DFT results

Crystal & Space group & Case & Method & Remark & Result & measured \\
\hline
LuOH & R$\bar{3}$m & - & DFT-HSE06 & without LO-TO splitting & top optical phonon 1185 cm-1 & - \\
RhNiP & F$\bar{4}$3m & - & DFT-PBEsol & - & volume 12.7 Å³/atom & - \\
ordered In$_{0.8}$Ga$_{0.2}$P$_{0.6}$As$_{0.4}$ & R3m & - & N12 & - & energy of formation -0.18 eV/atom & - \\
MgScPtAu & F-43m & on the lattice of MgScPtCu & PET-MAD-S 1.6 (machine-learned potential) & without LO-TO splitting & top optical phonon 294 cm-1 & - \\
Sc$_2$Co$_2$MnCuGe$_4$ & C222 & - & DFT-PBEsol & - & energy of formation -0.48 eV/atom & - \\
Cd$_2$Hg$_4$SOTe$_4$ & C2 & - & SevenNet-0+D3(BJ) (machine-learned potential) & doubtful: it relaxed to a cell whose proportions differ from the given one's by over 8%; without LO-TO splitting & top optical phonon 338 cm-1 & - \\
ordered Cs$_{0.5}$Rb$_{0.5}$Ga$_{0.5}$In$_{0.5}$O$_2$ & P2/m & - & DFT-PBEsol & - & lowest optical phonon at the zone centre (negative if imaginary) 49.09 cm⁻¹; mean electronic relative permittivity 4.430; long-wavelength refractive index (mean over directions) 2.105 & - \\
SrCdZnSi$_2$ & I$\bar{4}$m2 & - & SCAN & - & density of states within about 0.2 eV of the Fermi level 0.161 states/eV per atom & - \\
ordered Mo$_{0.5}$W$_{0.5}$Ge$_2$ & Cmmm & under an applied pressure of 9 GPa & DFT-HSE06 & without LO-TO splitting & top optical phonon 297 cm-1 & - \\
TaPd$_2$ & Immm & (001) in-plane biaxial strain of +3.6% & DFT-PBEsol & - & volume 16.0 Å³/atom & unstrained TaPd2 (Immm): volume 15.36 Å³/atom (diffraction) \\
ScCu$_2$Sn$_3$ & P6/mmm & - & MS-B86bl & - & density of states within about 0.2 eV of the Fermi level 0.611 states/eV per atom & - \\
Sc$_2$Ti$_2$O$_7$ & C2/m & - & DFT-r2SCAN & - & volume 13.1 Å³/atom & - \\
ScNaS$_2$ & R$\bar{3}$m & cell parameters taken from ScCuS$_2$ & HISS+SOC & - & calculated smallest direct gap 3.794 eV & - \\
CsVTe$_2$ & C2/c & - & optPBE-vdW & - & volume 40.6 Å³/atom & - \\
ordered WS$_{1.5}$Te$_{0.5}$ & P3m1 & [11$\bar{2}$0] axis strained uniaxially by +1% & r2SCAN+D3(BJ) & - & lowest optical phonon at the zone centre (negative if imaginary) 24.63 cm⁻¹ & - \\
GeZr$_2$O$_6$ & Cm & - & DFT-r2SCAN & - & mean distance from Zr to its 6 nearest neighbours 2.095 Å & - \\
TaRh & P4/nmm & - & DFT-HSE06 & - & energy of formation -0.58 eV/atom & - \\
BeMg3S4 & I-42m & - & DFT-r2SCAN & - & energy of formation -1.52 eV/atom & - \\
Ru5Cu & P-6m2 & - & DFT-PBEsol & - & phonon-limited resistivity at 300 K 11.4 μΩ cm & - \\
LuInOSe$_2$ & P4/nmm & cell parameters taken from LaInOSe$_2$ & DFT-PBEsol & without LO-TO splitting & top optical phonon 428 cm-1 & - \\
LaYBi$_2$O$_4$Se$_2$ & Amm2 & - & DFT-PBEsol & - & longitudinal speed of sound in a polycrystal 4.028 km/s; transverse speed of sound in a polycrystal 2.108 km/s; elastic Debye temperature 266.5 K & - \\
Ba$_3$La$_4$Se$_9$ & R3 & - & DFT-r2SCAN & - & density 4.812 g/cm³; mean distance to the nearest neighbour 3.026 Å; lattice constant a 7.756 Å; lattice constant c 33.35 Å; mean distance from the Se site to its first shell of neighbours 3.139 Å & - \\
Pb$_2$BiNbO$_6$ & P4/mmm & - & DFT-HSE06 & - & energy of formation -1.36 eV/atom & - \\
Au2S & Pn-3m & - & GW (G0W0@PBEsol) & - & calculated smallest direct gap 2.841 eV & - \\